DFT results

crystal & symmetry & case & method & result & experiment \\
\hline
La$_{2}$YLuO$_{6}$ & Pm & +0.8% biaxial strain in the (100) plane & GGA-PBE & length of lattice vector a 5.909 angstrom; lattice constant b 3.814 angstrom; c-axis lattice parameter 6.705 angstrom; mass per unit volume 7.008 g/cm3; average nearest-neighbor distance 2.282 angstrom; minimum first-shell coordination distance d$_{min}$ of Lu 2.208 angstrom & - \\
WN & P63/mmc & +2.25% uniaxial strain along [1-100] & GGA-PBE & length of lattice vector a 2.899 angstrom; c-axis lattice parameter 11.54 angstrom; mass per unit volume 15.87 g/cm3; average nearest-neighbor distance 2.177 angstrom; minimum first-shell coordination distance d$_{min}$ of W 2.157 angstrom; maximum distance from W to its first-shell neighbors 2.244 angstrom & unstrained WN (hexagonal, P-6m2): density 15940 kg/m³, or 15.94 g/cm³ \\
GdCuSn & P6$_{3}$mc & +2% uniaxial strain along [1-100] & GGA-PBE & length of lattice vector a 4.636 angstrom; c-axis lattice parameter 7.351 angstrom; mass per unit volume 8.347 g/cm3; average nearest-neighbor distance 2.805 angstrom; minimum first-shell coordination distance d$_{min}$ of Cu 2.722 angstrom; maximum distance from Cu to its first-shell neighbors 3.041 angstrom & unstrained GdCuSn (P63mc): a = 4.533, c = 7.373 Å (polycrystal, 295 K, powder X-ray diffraction) \\
Zr$_{2}$Te$_{3}$ & R$\bar{3}$ & +1% uniaxial strain along [0001] & GGA-PBEsol & length of lattice vector a 6.802 angstrom; c-axis lattice parameter 20.33 angstrom; mass per unit volume 6.913 g/cm3; average nearest-neighbor distance 2.870 angstrom; minimum first-shell coordination distance d$_{min}$ of Te 2.855 angstrom; maximum distance from Te to its first-shell neighbors 2.921 angstrom & - \\